Calculated properties

Task: estimate the TASK result for CdZnGe₂As₄ (I4̄).
Answer: calculated smallest direct gap 0.745 eV

Task: estimate the rVV10 result for C₄H₂₀B₄Cl₂N₂O₆ (P1̄) (at 0.5 GPa).
Answer: calculated smallest direct gap 3.834 eV

Task: estimate the hybrid DFT (HSE06) result for Hf₂GeSiO₈ (P2/m).
Answer: calculated smallest direct gap 3.507 eV

Task: estimate the B3PW91 result for BP (P4₂/mnm).
Answer: calculated smallest direct gap 2.660 eV
As measured, BP (F-43m) has a smallest direct gap of 4.25 eV (film, photo- and electroreflectance).

Q: What does hybrid DFT (HSE06) give for Fe₂TeSeS₂ (Pm) (at 4 GPa) (remark: doubtful)?
A: The calculated smallest direct gap is 0.595 eV.

Task: estimate the DFT-PBEsol result for rhombohedral GeTe.
Answer: calculated smallest direct gap 0.513 eV

Q: What does DD-RSH-CAM give for C₁₄H₄Cl₆N₄ (P1̄)?
A: The calculated smallest direct gap is 4.723 eV.

Task: estimate the hybrid DFT (HSE06) result for LiGeP (P6₃mc).
Answer: calculated smallest direct gap 2.058 eV

Task: estimate the r²SCAN+rVV10 result for CBr2Te4 (Pna21).
Answer: calculated smallest direct gap 1.124 eV

Q: What does HSE06@PBE give for a two-dimensional structure of AsSbSeTe₂?
A: The calculated smallest direct gap is 0.912 eV.

Task: estimate the HSE06+D3(BJ) result for C₄H₅BrN₂O (P1̄) (at 3 GPa).
Answer: calculated smallest direct gap 4.711 eV and hole mass (harmonic mean over directions) 2.073 m_e

Q: What does B1WC give for Cs₂MgSnTe₄ (I4̄2m)?
A: The calculated smallest direct gap is 2.340 eV.

Q: What does PBEsol+D3(BJ) give for Ga8Te5Se3 (Pm) (Pm order with 19% unlike pairs)?
A: The calculated smallest direct gap is 0.529 eV.

Task: estimate the hybrid DFT (HSE06) result for LuInSe₂ (R3m).
Answer: calculated smallest direct gap 2.245 eV

Task: estimate the DFT (LDA) result for Sb₄TeSe₃Cl₄ (P3m1).
Answer: calculated smallest direct gap 0.626 eV

Q: What does DFT-PBEsol give for CdTiSi2O7 (C2) (on the lattice of CdZrSi2O7)?
A: The calculated smallest direct gap is 2.661 eV.

Task: estimate the rVV10 result for C28H22O2S4 (P21/c) (at 2 GPa).
Answer: calculated smallest direct gap 1.206 eV

Task: estimate the hybrid DFT (HSE06) result for Cu2TlIn5P4S4 (I-42m).
Answer: calculated smallest direct gap 0.899 eV

Q: What does GW (G₀W₀@PBEsol) give for Mg₂CdZnTe₄ (Cm) (-0.5% uniaxial strain along [001])?
A: The calculated smallest direct gap is 2.307 eV.

Q: What does DFT (r2SCAN) give for Na2ThSb2 (P-3m1)?
A: The calculated smallest direct gap is 1.479 eV.

Q: What does r²SCAN+D3(BJ) give for C₈H₇BrO₂ (P1̄)?
A: The calculated smallest direct gap is 2.616 eV.

Q: What does MGGAC give for CH₃N₃O₂S (P1̄) (at 1.5 GPa)?
A: The calculated smallest direct gap is 4.929 eV.

Q: What does GW (G₀W₀@HSE06) give for ScSeF (Pmmn)?
A: The calculated smallest direct gap is 3.633 eV.

Q: What does HSEsol give for CSe₂ (P4₂/mnm) (at 3 GPa)?
A: The calculated smallest direct gap is 2.259 eV.

Q: What does GLLB-SC give for YAuOS (Cmme) (+1% biaxial strain in the (001) plane)?
A: The calculated smallest direct gap is 1.903 eV.

Task: estimate the hybrid DFT (HSE06) result for Na₂TlCl₅ (I4mm).
Answer: calculated smallest direct gap 3.646 eV and median energy of the optical transitions 10.12 eV

Q: What does DD-RSH-CAM give for C11H24Cl6Tl2Te2 (P-1)?
A: The calculated smallest direct gap is 5.011 eV.

Task: estimate the MS2 result for Rb₄Al₅In (Imm2).
Answer: calculated smallest direct gap 0.577 eV

Q: What does HSE06+D3(BJ) give for XeN₂O₄F₂ (P1̄)?
A: The calculated smallest direct gap is 4.528 eV, the shear modulus (Hill average) is 4.44 GPa, the Young's modulus (Hill average) is 11.13 GPa and the Poisson's ratio (Hill average) is 0.254.

Task: estimate the HISS result for C₆H₁₆O₁₄ (P1̄).
Answer: calculated smallest direct gap 8.041 eV and hole mass (harmonic mean over directions) 1.659 m_e

Task: estimate the DFT (r2SCAN) result for KYbSe₂ (P6₃/mmc) (remark: 4f levels left out).
Answer: calculated smallest direct gap 3.221 eV

Task: estimate the DFT (r2SCAN) result for hexagonal WSi₂ (P6₂22) (-1% uniaxial strain along [0001]) (remark: doubtful: the gap is so narrow that the bands may be crossed or inverted).
Answer: calculated smallest direct gap 0.767 eV